Computed values

DFT-r2SCAN predicts that Cu2SrSbF8 (P-1) has a highest spin moment of any atom of 0.430 Bohr magnetons.

DFT-PBEsol gives MoZnF6 (R-3) a highest spin moment of any atom of 1.655 Bohr magnetons.

LAK gives Hf2Ti2O7 (C2/m) a highest spin moment of any atom of 0.918 Bohr magnetons.

WC predicts that Bi2MgEu (I4/mmm) has a highest spin moment of any atom of 6.750 Bohr magnetons.

PBEsol+U gives RuCuC5N6O (I4mm) a highest spin moment of any atom of 0.726 Bohr magnetons.

As measured, MnNaO2 (C2/m) has an ordered moment of 2.92 μB (for Mn, neutron powder diffraction). GAM predicts that MnNaO2 (P2/c) has a highest spin moment of any atom of 3.700 Bohr magnetons.

optPBE-vdW predicts that CoIr9Ru2 (P4/mmm) (biaxially strained by +1% in the (100) plane, cell otherwise fixed) (remark: doubtful) has a highest spin moment of any atom of 0.682 Bohr magnetons.

DFT-HSE06 gives Cr7Te8 (C2/m) a highest spin moment of any atom of 3.784 Bohr magnetons.

Measurements on CrCuO2 (R-3m) find an ordered moment of 2.8 μB (for Cr, give or take 0.2, the largest moment of an elliptical helix, at 5 K, by neutron diffraction, on a single crystal). TM predicts that 2H delafossite CrCuO2 (-1.5% equibiaxial strain in (0001)) has a highest spin moment of any atom of 2.801 Bohr magnetons.

DFT-HSE06 predicts that NbVO4 (P21/m) (+2.25% [001]/[100] shear strain) has a highest spin moment of any atom of 1.724 Bohr magnetons.

DFT-HSE06 predicts that CuWBa2O6 (I4/mmm) (+1% equibiaxial strain in (001)) has a highest spin moment of any atom of 0.781 Bohr magnetons.

rVV10 gives NiCO5 (P1) (↑↑ spin arrangement) a highest spin moment of any atom of 1.151 Bohr magnetons.

DFT-HSE06 gives CrTlF6 (R-3) (+1.5% equibiaxial strain in (0001)) a highest spin moment of any atom of 2.563 Bohr magnetons.

DFT-HSE06 predicts that CoCu2I4 (Fmm2) (+0.75% equibiaxial strain in (001)) has a highest spin moment of any atom of 2.562 Bohr magnetons and a median energy of optical transitions of 7.778 eV.

DFT (LDA) predicts that Mn2PbCl6 (P-31m) (-2% uniaxial strain parallel to [0001]) has a highest spin moment of any atom of 4.257 Bohr magnetons, a MCA energy (positive for easy-axis anisotropy) of -0.045 meV atom⁻¹, a Ku of -0.292 MJ/m³ and an orbital contribution to the magnetic moment of the most magnetic element of 0.009 Bohr magnetons.

r2SCAN+rVV10 predicts that V3Se2Te4 (P-6m2) has a highest spin moment of any atom of 1.331 Bohr magnetons.

DFT-r2SCAN gives MnUBa2S6 (Fm-3m) (+0.5% uniaxial strain parallel to [110]) a highest spin moment of any atom of 4.164 Bohr magnetons, a strain energy per atom of 0.130 meV atom⁻¹ and a uniaxial stress σ (positive in tension) of 0.358 GPa.

r2SCAN+rVV10 predicts that OsS2Br12 (C2/m) has a highest spin moment of any atom of 1.492 Bohr magnetons.

Measurements on unstrained V2Mn2O7 (alpha, triclinic, P-1) find an ordered moment of 5.19 μB (single crystal, for Mn, 4 K, single-crystal neutron diffraction refinement). DFT-r2SCAN gives beta-V2Mn2O7 (C2/m) (-1.6% equibiaxial strain in (001)) a highest spin moment of any atom of 4.115 Bohr magnetons, a strain energy per atom of 2.465 meV atom⁻¹ and an avg. in-plane stress (+ = tension) of -2.062 GPa.

PBEsol0 predicts that Sn7Fe7F34 (C2/m) (remark: not the ground state) has a highest spin moment of any atom of 4.195 Bohr magnetons.

DFT-HSE06 predicts that CrCoY2O6 (R-3) (in the unit cell of La2CoCrO6) has a highest spin moment of any atom of 2.476 Bohr magnetons.

DFT-PBEsol gives ErKO2 (R-3m) (uniaxial [0001] strain of +1.6%, laterally clamped) (remark: doubtful: the cells may be in different spin or electronic states, so their differences needn't come from the stated change) a highest spin moment of any atom of 2.852 Bohr magnetons, a strain energy per atom of -29.08 meV atom⁻¹ and a uniaxial stress σ (positive in tension) of 2.313 GPa.

DFT-HSE06 predicts that VHfO4 (C2/m) (biaxially strained by +2.4% in the (001) plane, cell otherwise fixed) has a highest spin moment of any atom of 1.026 Bohr magnetons, a strain energy per atom of 15.91 meV atom⁻¹ and an avg. in-plane stress (+ = tension) of 8.113 GPa.

DFT-r2SCAN predicts that NiAg2CuO4 (P2/m) (+1% biaxial strain in the (001) plane) has a highest spin moment of any atom of 0.858 Bohr magnetons and an avg. in-plane stress (+ = tension) of 2.644 GPa.